DFT results

| Formula | Symmetry | System | Functional | Remark | Magnetic moment per atom [μB per atom] | lab value |
|---|---|---|---|---|---|---|
| MnNiZn4Cd2 | P4/mmm, No. 123 | - | DFT-r2SCAN | - | 0.4 | - |
| Ba2Cr4As4N | Pmmm, No. 47 | opposite spins on successive (100) layers | SCAN+rVV10 | - | 0.1 | - |
| Y2FeC | Immm, No. 71 | FM state | DFT (LDA) | - | 0.1 | - |
| Rh6MnCuGa8 | I4/mmm | - | N12 | - | 0.1 | - |
| SnReSe4 | P2/m, No. 10 | - | rev-vdW-DF2 | - | 0.1 | - |
| FeCoPdNi | P2/m | -0.5% biaxial strain in the (001) plane | LAK | - | 1.5 | unstrained Fe0.25Co0.25Ni0.25Pd0.25 (alloy, Fm-3m): saturation moment per atom 1.478 μB (magnetization isotherm at 50 K) |
| Cs2KMoBr6 | Fm-3m, No. 225 | - | DFT (LDA) | - | 0.3 | - |
| Fe3As | P63/mmc, No. 194 | parallel spins | SOGGA | - | 1.5 | - |
| Fe4Co3PdB4 | Amm2 | - | BEEF-vdW | - | 0.9 | - |
| Fe3Pd | Pmmn, No. 59 | - | MS-PBEl | - | 2.3 | - |
| YFeTl5 | I4/mmm, No. 139 | - | DFT-PBEsol | - | 0.0 | - |
| CuF3 | C2/m, No. 12 | shear strain of +4.5% between the [010] and [001] directions | DFT (LDA) | doubtful: a missing or small moment may come from starting with too little spin, or none | 0.0 | - |
| Cu2GaVS4 | I-4 | - | DFT-HSE06 | - | 0.2 | - |
| Ta2FeCo2 | Immm, No. 71 | - | DFT-PBEsol | - | 0.4 | - |
| CuS2C2O6H6 | P-1 | - | DFT (LDA) | - | 0.0 | - |
| Sr2Mn4PbSi3 | Amm2, No. 38 | - | HSEsol | - | 1.5 | - |